Simulation summary

PET-OMat-S (machine-learned potential) gives Pd4LaSrGe4 [Pmmn, orthorhombic] (2/2 SL) a volume of 20.1 Å³ per atom.
PET-OMAD-S (machine-learned potential) predicts that Sc2CsCAs [P4mm, tetragonal] has a volume of 28.4 Å³ per atom.
PET-MAD-S 1.6+D3(BJ) (machine-learned potential) gives MoWS2Te2 [P3m1, trigonal] a volume of 21.1 Å³ per atom.
r2SCAN meta-GGA predicts that MgGeAsP [P-4] (2 + 2 superlattice) has a volume of 23.3 Å³ per atom.
DFT (PBE) gives wurtzite GaN [P63mc] a volume of 11.8 Å³ per atom. Experiment gives it a volume of 11.52 Å³/atom (diffraction).
DFT (PBEsol) gives ScInAlN3 [I4mm] a volume of 10.9 Å³ per atom.
DFT (PBEsol) predicts that Ga2Al2P2AsSb [Cm, monoclinic] (4/4 SL) has a volume of 22.9 Å³ per atom.
PET-OMAD-S (machine-learned potential) predicts that TaAs2 [C2/m, monoclinic] has a volume of 17.7 Å³ per atom.